Computed values

PET-OMAD-S (machine-learned potential) gives Ga2AlAs3 [Imm2] (+2% uniaxial strain along [010]) (remark: without LO-TO splitting) a highest-frequency Γ mode without LO–TO splitting of 341 cm⁻¹. MACE-MPA-0 (machine-learned potential) predicts that rhombohedral ZrMg2SiO6 [R3, no. 146] (remark: without LO-TO splitting) has a highest-frequency Γ mode without LO–TO splitting of 684 cm⁻¹. DFT-PBEsol gives α-Mg (+1.5% biaxial strain in the (10-10) plane) (remark: without LO-TO splitting) a highest-frequency Γ mode without LO–TO splitting of 249 cm⁻¹. Experiment gives unstrained Mg (hcp, P63/mmc) a highest zone-centre phonon of 7.23 THz (290 K, Γ3+ mode, from force-constant fit to measured phonon data). PET-OMAD-S (machine-learned potential) predicts that an isolated sheet of HfSeTe (+4.8% biaxial strain in its plane) (remark: without LO-TO splitting) has a highest-frequency Γ mode without LO–TO splitting of 188 cm⁻¹. DFT-PBEsol predicts that trigonal magnesium zinc sulfide (MgZn3S4) [P3m1, no. 156] (-1.2% uniaxial strain along [0001]) (remark: without LO-TO splitting) has a highest-frequency Γ mode without LO–TO splitting of 391 cm⁻¹. DFT-PBEsol predicts that cubic Fe3Sn intermetallic [Fm-3m, no. 225] (remark: without LO-TO splitting) has a highest-frequency Γ mode without LO–TO splitting of 256 cm⁻¹. SCAN gives cubic magnesium sulfide (MgS) [F-43m, no. 216] (+1.5% uniaxial strain along [111]) (remark: without LO-TO splitting) a highest-frequency Γ mode without LO–TO splitting of 336 cm⁻¹. In experiments on unstrained MgS (Fm-3m), the highest zone-centre phonon is 240 cm⁻¹ (infrared spectroscopy). PET-OMAD-S (machine-learned potential) predicts that Ti6CN5 [C2/m] (remark: without LO-TO splitting) has a highest-frequency Γ mode without LO–TO splitting of 698 cm⁻¹. DFT-PBEsol gives trigonal SiO2 [P3_121, no. 152] (+3.6% biaxial strain in the (0001) plane, other dimensions held) (remark: without LO-TO splitting) a highest-frequency Γ mode without LO–TO splitting of 1148 cm⁻¹. When unstrained SiO2 (P3221) is measured, the highest zone-centre phonon is 1157 cm⁻¹ (1.5 K, infrared reflectivity fit). PET-MAD-S 1.6 (machine-learned potential) predicts that InAlSb2 [P-4m2] (+1% uniaxial strain along [100]) (remark: without LO-TO splitting) has a highest-frequency Γ mode without LO–TO splitting of 306 cm⁻¹. PET-OMAD-S (machine-learned potential) gives orthorhombic Al2In2AsSb3 [Pmm2, no. 25] (-0.8% biaxial strain in the (100) plane) (remark: without LO-TO splitting) a highest-frequency Γ mode without LO–TO splitting of 324 cm⁻¹. GFN1-xTB (tight binding) predicts that monoclinic GeSi3 [C2/m, no. 12] (at 1 GPa) (remark: without LO-TO splitting) has a highest-frequency Γ mode without LO–TO splitting of 452 cm⁻¹. Experimentally, Si0.75Ge0.25 (diamond-type random alloy, Fd-3m) has a highest zone-centre phonon of 502 cm⁻¹ (film, 300 K, Raman scattering). DFT-PBE gives trigonal Ge3Si [P3m1, no. 156] (remark: without LO-TO splitting) a highest-frequency Γ mode without LO–TO splitting of 381 cm⁻¹. PET-OMat-S (machine-learned potential) predicts that Sb3AgSn [Cm] (remark: without LO-TO splitting) has a highest-frequency Γ mode without LO–TO splitting of 126 cm⁻¹. DFT (LDA) predicts that monoclinic Al2In2P3Sb [Pm, no. 6] (remark: without LO-TO splitting) has a highest-frequency Γ mode without LO–TO splitting of 381 cm⁻¹. GFN1-xTB (tight binding) predicts that trigonal GaInPAs [P3m1, no. 156] (+2.4% biaxial strain in the (0001) plane) (remark: without LO-TO splitting) has a highest-frequency Γ mode without LO–TO splitting of 314 cm⁻¹.